Simulation summary

Calculations on the (010) face of PdNiSi in Amm2 (11.2 Å thick film) with DFT (PBEsol) yield a work function Φ of 4.99 eV.
Calculations on the (010) face of InSe in Pnnm (16.7 Å thick film) with PW91 yield a work function Φ of 4.47 eV. As measured, InSe (R3m) has a work function of 4.5 eV ((001) face, XPS secondary-electron cutoff).
Calculations on the (001) face of epsilon-CoSi (6.6 Å thick film) with DFT (PBEsol) yield a work function Φ of 4.58 eV. In experiments on CoSi (P213), the work function is 4.87 eV (polycrystal).
Calculations on the (100) face of HfPtGe2 in Pmn21 (5.7 Å thick film) with r2SCAN+rVV10+SOC yield a work function Φ of 4.50 eV.
With r2SCAN meta-GGA, we obtain for an ultrathin sheet of TaSe2 a work function Φ of 5.53 eV.
Calculations on the (10-10) surface of Ag2F in P-3m1 (10.0 Å film) with DFT-LDA yield a work function Φ of 5.23 eV.
With DFT-LDA, we obtain for a Se substitutional on Cl in a sheet of VOCl (12.5% Se-doped) a work function Φ of 5.12 eV.
Calculations on a (111) thin film of NbIr3 (t ≈ 9 Å, outermost Ir atoms replaced with Rh) with DFT (PBE) yield a work function Φ of 4.90 eV.
Calculations on the (110) face of AuGaAl in P4mm (12.9 Å thick film) with DFT (PBEsol) yield a work function Φ of 4.66 eV.
With DFT-LDA, we obtain for the (101) face of Fe2B in I4/mcm (8.0 Å thick film) a work function Φ of 4.30 eV. Measurements on Fe2B (I4/mcm) find a work function of 3.3 eV.
Calculations on a (0001) film of ScCd3 (about 10 Å thick, with Zn for the outermost Cd) with HSEsol (remark: doubtful: this k-mesh is coarse for a metal) yield a work function Φ of 4.04 eV.
With PW91, we obtain for a (001) thin film of Y2Al3As2 (thickness ≈ 14 Å, indices referred to the ordered cell, P substituted for the outermost As) a work function Φ of 3.50 eV.